Simulation summary

According to PBEsol, CaAgSiGe2 (I4mm) (remark: without LO-TO splitting) has a highest optical phonon frequency at Γ of 343 1/cm.

At the r²SCAN level, In₆P₃NSb₂ (P3m1) (remark: without LO-TO splitting) shows a highest optical phonon frequency at Γ of 519 1/cm.

According to r²SCAN, Li₂TlAsI₆ (R3̄) (+2% [0001] uniaxial strain, lateral dimensions fixed) (remark: without LO-TO splitting) has a highest optical phonon frequency at Γ of 235 1/cm.

At the PBEsol level, PbSn5Te6 (C2/m) (remark: without LO-TO splitting) shows a highest optical phonon frequency at Γ of 119 1/cm.

According to PET-MAD-S 1.6 (machine-learned potential), Ca2MgGa3 (R-3m) (remark: without LO-TO splitting) has a highest optical phonon frequency at Γ of 292 1/cm.

According to HSE06, tantalum phosphide (I4₁md) (remark: without LO-TO splitting) has a highest optical phonon frequency at Γ of 417 1/cm. When it is measured, the highest zone-centre phonon is 411 cm⁻¹ (single crystal, Raman at room temperature).

According to PBEsol, KCdSb (P4/nmm) (remark: without LO-TO splitting) has a highest optical phonon frequency at Γ of 147 1/cm.

According to PBEsol, scheelite-type calcium tungsten oxide (remark: without LO-TO splitting) has a highest optical phonon frequency at Γ of 906 1/cm. As measured, it has a highest zone-centre phonon of 912 cm⁻¹ (scheelite, quoted from earlier observation).

At the Stillinger-Weber (force field) level, ordered Cd₀.₅Hg₀.₅Se (Cm) (biaxial ε∥ = -1.5%, (001) plane) (remark: without LO-TO splitting) shows a highest optical phonon frequency at Γ of 249 1/cm.

According to PBEsol, CaMg₂In₂N₄ (Cm) (remark: without LO-TO splitting) has a highest optical phonon frequency at Γ of 663 1/cm.

According to MACE-MPA-0 (machine-learned potential), monoclinic silver(I) carbonate (at 5 GPa) (remark: without LO-TO splitting) has a highest optical phonon frequency at Γ of 1459 1/cm.

At the PET-OMAD-S (machine-learned potential) level, PtAu₄ (I4/m) (biaxial ε∥ = +0.75%, (100) plane) (remark: without LO-TO splitting) shows a highest optical phonon frequency at Γ of 142 1/cm.

According to PBEsol, Ti₆ZrMoC₄ (R3m) (remark: without LO-TO splitting) has a highest optical phonon frequency at Γ of 723 1/cm.

At the MACE-MPA-0 (machine-learned potential) level, ordered In₀.₅Al₀.₅P₀.₅Sb₀.₅ (P222₁) (at the lattice parameters of InAlAsSb) (remark: without LO-TO splitting) shows a highest optical phonon frequency at Γ of 323 1/cm.

At the r²SCAN level, GaAl3N4 (R3m) (at 8 GPa) (remark: without LO-TO splitting) shows a highest optical phonon frequency at Γ of 878 1/cm.

At the HSE06 level, LiSn₂Br₅ (P1̄) (at the lattice parameters of LiSn₂Cl₅) (remark: without LO-TO splitting) shows a highest optical phonon frequency at Γ of 298 1/cm.

At the r²SCAN level, CdBiP (I2₁2₁2₁) (remark: without LO-TO splitting) shows a highest optical phonon frequency at Γ of 318 1/cm.

According to HISS, SrAg₅ (F4̄3m) (at 1.5 GPa) (remark: without LO-TO splitting) has a highest optical phonon frequency at Γ of 213 1/cm.

At the HSE06 level, SrGeN₂O₈ (C2/m) (remark: without LO-TO splitting) shows a highest optical phonon frequency at Γ of 1151 1/cm.

According to PBEsol, Ta₆NiPt₃ (Amm2) (biaxial ε∥ = -1.5%, (100) plane) (remark: without LO-TO splitting) has a highest optical phonon frequency at Γ of 193 1/cm.

According to PET-OMat-S (machine-learned potential), CoPdGe₄ (R3̄m) (biaxial ε∥ = -3%, (0001) plane) (remark: without LO-TO splitting) has a highest optical phonon frequency at Γ of 260 1/cm.

According to r²SCAN, BeCd₃S₂Se₂ (R3m) (biaxial ε∥ = +1%, (101̄0) plane) (remark: without LO-TO splitting) has a highest optical phonon frequency at Γ of 584 1/cm.

At the r²SCAN level, CsYIn₂Br₆ (R3) (at the lattice parameters of CsLaIn₂Br₆) (remark: without LO-TO splitting) shows a highest optical phonon frequency at Γ of 174 1/cm.

According to MACE-MPA-0 (machine-learned potential), Cd4BiTeSBr (I-4m2) (remark: without LO-TO splitting) has a highest optical phonon frequency at Γ of 183 1/cm.